Calculations on Rb2Cu2TiS4 in P42/mcm with MS2 yield a V/N of 23 A^3/atom. In the lab, it shows a volume of 22.95 Å³/atom (153 K, diffraction).

With HSE06+D3, we obtain for BaGa2Ge2O8 in P21/c a calculated bandgap energy of 5.4 eV.

Calculations on Na2SO3 in P-3 with revPBE yield a unit-cell parameter a of 5.619 angstrom and a unit cell dimension c of 6.433 angstrom. In experiments on it, a = 5.44, c = 6.13 Å (G3_2).

With r2SCAN, we obtain for layered LiCoO2 a compression modulus of 164 GPa. Measurements on it find a bulk modulus of 149.2 GPa.

With r2SCAN0, we obtain for rutile CrO2 in P42/mnm a V/N of 9 A^3/atom. Experiment gives it a volume of 9.50 Å³/atom (diffraction).

With r2SCAN, we obtain for GdRh in Pm-3m a longitudinal wave velocity vl of 3.81 km/s, a transverse sound speed cT of 1.77 km/s and a ΘD of 217 K. As measured, GdRh (Pm-3m) has a Debye temperature of 198 K (CsCl type, polycrystal, calorimetric, heat pulse calorimetry).

With r2SCAN, we obtain for Ba3ThSe7 in Imm2 a V/N of 32 A^3/atom.

Calculations on rock-salt MgS with PET-OMat, harmonic, on a structure that the potential relaxed and DFT didn't yield a TO phonon frequency at Γ of 231 cm^-1. Experiment gives it a zone-centre TO phonon of 251 cm⁻¹ (NaCl type).

Calculations on beta-CdTeO3 in Pnma with r2SCANh yield a V/N of 15 A^3/atom. In experiments on it, the volume is 14.95 Å³/atom (293 K, diffraction).

Calculations on Ni2MnGa in Fm-3m with B3LYP yield a net magnetic moment μ of 1.4 μ_B/atom. In the lab, Ni2MnGa (Fm-3m) shows a saturation moment per atom of 1.05 μB.

Calculations on KF in Fm-3m (on the r2SCAN structure) with r2SCAN with independent particles and G0W0's gap yield an optical dielectric constant of 1.83. Experimentally, it has an electronic permittivity of 1.85.

Calculations on scheelite-type CaWO4 with AM05 yield an elastic tensor component C33 of 120 GPa, an elastic tensor component C44 of 27.6 GPa and an elastic tensor component C66 of 33.2 GPa. In the lab, it shows a C33 of 128 GPa (single crystal, 293 K), a C44 of 33.7 GPa (scheelite, single crystal, 298 K) and a C66 of 45.073 GPa (single crystal).

With HSEsol, we obtain for Tl2TeI6 in P21/c a calculated bandgap energy of 2.1 eV. When it is measured, the optical gap is 1.47 eV (optical).

Calculations on TlBiS2 in R-3m with revPBE yield a unit-cell parameter a of 4.194 angstrom and a unit cell dimension c of 22.722 angstrom. Experiment gives it a = 4.104, c = 21.872 Å (295 K, diffraction).

Calculations on Fe2As in P4/nmm with LAK yield a V/N of 15 A^3/atom. Measurements on Fe2As (P4/nmm) find a volume of 13.10 Å³/atom (diffraction).

Calculations on Rh in Fm-3m with revTPSS yield a V/N of 14 A^3/atom. Experimentally, it has a volume of 13.75 Å³/atom (diffraction).

Calculations on LiNiPO4 in Pnma with revPBE (remark: the highest polar mode's) yield a TO phonon frequency at Γ of 1059 cm^-1.

Calculations on MnPS3 in C2/m with rVV10 yield a formation energy of -0.4 eV atom⁻¹.

With BLYP, we obtain for EuO in Fm-3m a V/N of 17 A^3/atom. Measurements on it find a volume of 17.01 Å³/atom (diffraction).

With revPBE, we obtain for rutile GeO2 in P42/mnm a V/N of 10 A^3/atom. In the lab, it shows a volume of 9.21 Å³/atom (diffraction).

With BEEF-vdW, we obtain for YCrO4 in I41/amd a unit-cell parameter a of 7.201 angstrom and a unit cell dimension c of 6.310 angstrom. In the lab, it shows a = 7.089, c = 6.281 Å (zircon, 300 K, powder XRD).

Calculations on Ba2BiFeS5 in Pnma with r2SCAN+rVV10 yield a longitudinal wave velocity vl of 3.61 km/s, a transverse sound speed cT of 2.06 km/s and a ΘD of 226 K.

With HISS, we obtain for B2 TlCl (r2SCAN+rVV10 optimized structure) a calculated bandgap energy of 3.0 eV. When it is measured, the band gap is 3.25 eV (CsCl structure, 4.2 K, indirect, X6+ to R6-).

With BLYP, we obtain for CrBr3 in R-3 (remark: it relaxed far from the starting structure) a m_spin(Cr) of 2.83 μB. As measured, it has an ordered moment of 2.83 μB (rhombohedral BiI3 type, for Cr, polarized neutron diffraction).

Calculations on Cs2CuCl4 in Pnma with rev-vdW-DF2 yield a longitudinal wave velocity vl of 2.48 km/s, a transverse sound speed cT of 1.19 km/s and a ΘD of 123 K.

With PBE0, we obtain for LaCuOTe in P4/nmm (on the r2SCAN structure) a calculated bandgap energy of 2.9 eV. Experiment gives LaCuOTe (P4/nmm) a band gap of 2.4 eV (indirect).

With PBE, we obtain for tetragonal BiOI in P4/nmm a calculated bandgap energy of 1.5 eV. Experimentally, it has a band gap of 1.9 eV (tetragonal, powder, UV-vis diffuse reflectance).

With BLYP, we obtain for Ca2ZnSi2O7 in P-421m a V/N of 13 A^3/atom. When it is measured, the volume is 12.80 Å³/atom (diffraction).

With PBE+D3, we obtain for NaLiHSiB3O8 in P21/c an effective isotropic shear modulus μ of 36.3 GPa, a Young's modulus of a randomly oriented polycrystal of 91.2 GPa, an isotropic Poisson's ratio of 0.256, an elastic tensor component C11 of 127 GPa, an elastic tensor component C12 of 35.8 GPa and an elastic tensor component C13 of 16.4 GPa.

Calculations on RhGa3 in P42/mnm with vdW-DF-cx yield a formation energy of -0.4 eV atom⁻¹. As measured, it has a formation enthalpy of -179.6 kJ/mol (powder, high-temperature direct synthesis calorimetry).

With r2SCAN, we obtain for K2S in Fm-3m a unit-cell parameter a of 7.406 angstrom. In the lab, it shows a = 7.391 Å (antifluorite).

Calculations on stannite Cu2ZnGeSe4 in I-42m with optB88-vdW yield a V/N of 23 A^3/atom. Measurements on it find a volume of 21.73 Å³/atom (diffraction).